First-principles data

TaNbO4 in No. 31 | r²SCAN (remark: doubtful: it includes the strain energy of another functional's geometry) | formation energy -2.8 eV per atom
Cs6ZnSnS6 in No. 8, (100) in-plane biaxial strain of +2.4% | PBEsol | energy relative to the unstrained cell 2.935 meV/atom | mean in-plane stress, positive in tension 0.561 GPa
CoNi2Cu4 in No. 44, +2.25% uniaxial deformation along [010] | PBE | volume 12 Å³ per atom
Al2NP in No. 187 | MACE-MPA-0+D3(BJ) (machine-learned potential) | volume 16 Å³ per atom
Ag2InScO4 in No. 164 | HSEsol | theoretical band gap 2.1 eV
4H-Si in P63/mmc, +2% biaxial strain in the (11-20) plane | modified Tersoff (force field) | volume 21 Å³ per atom [observed: unstrained Si (Fd-3m): volume = 20.02 Å³/atom (300 K, diffraction)]
GdB12 in No. 225 | PBEsol | volume 8 Å³ per atom
Sc3Al2GaN6 in No. 25 | PBEsol | mean electron effective mass 0.35 electron masses
MgCu2 in No. 139 | PBE+D3(BJ) | theoretical band gap 0.0 eV [observed: MgCu2 (Fd-3m): band gap = 0 eV (metallic, no gap)]
Mg4SiGe3N8 in No. 1 | PBEsol (remark: doubtful: it includes the strain energy of another functional's geometry) | formation energy -0.9 eV per atom
InGa2AsBi2 in Cm | PBE | formation energy -0.1 eV per atom
La3FeO6 in No. 156 | r²SCAN | hole mass (harmonic mean over directions) 2.879 m_e | largest spin moment on one atom 3.989 μB
ZrTiSe4, atomically thin sheet, in-plane strain: +1%, biaxial | RPBE | energy relative to the unstrained cell 1.653 meV/atom | mean in-plane stress, positive in tension 0.705 N/m
zircon-type GdVO4, (001) in-plane biaxial strain of +1% | SevenNet-0 (machine-learned potential) | volume 14 Å³ per atom [observed: unstrained GdVO4 (I41/amd): volume = 13.63 Å³/atom (diffraction)]
Ir2Ag3Cu11 in No. 156 | LDA | formation energy 0.1 eV per atom
CoNi2Cu in No. 160 | MACE-MPA-0 (machine-learned potential) (remark: without LO-TO splitting) | highest zone-center phonon frequency 271 cm⁻¹